Computed values

rVV10 predicts that Ta2ReS5Se [Cm] has a volume of 20 Å^3/atom.

r2SCAN gives BaPd2Au4 [I4/mmm] a volume of 20 Å^3/atom.

MS0 predicts that Sc3Ti3FeBi2 [P-62m] (remark: doubtful) has a volume of 21 Å^3/atom.

r2SCAN gives Ca8PtIn2 [C2/m] a volume of 32 Å^3/atom.

PBEsol gives ordered ZnS0.25Se0.25Te0.5 [I-42m] a volume of 24 Å^3/atom.

r2SCAN predicts that ordered Ta0.5Nb0.5P [Pc] has a volume of 16 Å^3/atom.

PBEsol gives ordered Hf0.2Zr0.4Ti0.4N [I4mm] a volume of 11 Å^3/atom.

r2SCAN+D3(BJ) predicts that IrGa2O6 [Pnnm] has a volume of 11 Å^3/atom.

r2SCAN+D3(BJ)-ATM predicts that Cs2SnCl2At2 [I4/mmm] has a volume of 43 Å^3/atom.

PBEsol predicts that PbFCl-type CeOCl [P4/nmm] has a volume of 18 Å^3/atom. As measured, it has a volume of 19.08 Å³/atom (diffraction).

SG4 predicts that CdGa4Sb4Te [Cm] has a volume of 29 Å^3/atom.

PET-OMat-S (machine-learned potential) predicts that Ba2TiSe4 [I4/mmm] has a volume of 30 Å^3/atom.

PBEsol gives TaPtSi [P21/m] a volume of 15 Å^3/atom.

r2SCAN+rVV10 gives In7GaSe8 [R3m] a volume of 29 Å^3/atom.

PET-MAD-S 1.6+D3(BJ) (machine-learned potential) predicts that SnHgSe2 [R3m] has a volume of 30 Å^3/atom.

r2SCAN+rVV10 predicts that MgSnO2 [Ama2] has a volume of 17 Å^3/atom.

mBEEF predicts that Nb3B2 [P4/mbm] has a volume of 12 Å^3/atom.

rev-vdW-DF2 predicts that BiTe2Cl4 [P-1] has a volume of 32 Å^3/atom.

PBEsol predicts that Ti3InAl4N8 [P3m1] has a volume of 12 Å^3/atom.

PBEsol gives Ti4VPd3 [P4/mmm] a volume of 15 Å^3/atom.

PBEsol gives WCrO4 [Cmmm] (remark: not the ground state) a volume of 10 Å^3/atom.

r2SCAN+D3(BJ) gives K2RuBr6 [C2/m] a volume of 30 Å^3/atom.

PBEsol predicts that ordered Zr0.5Ti0.5Pd [P4/mmm] has a volume of 17 Å^3/atom.

r2SCAN gives Co4Ni3Pt3 [Cmmm] a volume of 12 Å^3/atom.